First-principles data

We ran HSEsol on BaZnOS in Cmcm and found that its length of lattice vector a is 3.918 Å, its b-axis length is 12.743 Å and its lattice constant c is 6.046 Å. In the lab, it shows a = 3.962, b = 12.854, c = 6.117 Å (240 K, diffraction, on the paper's own axes).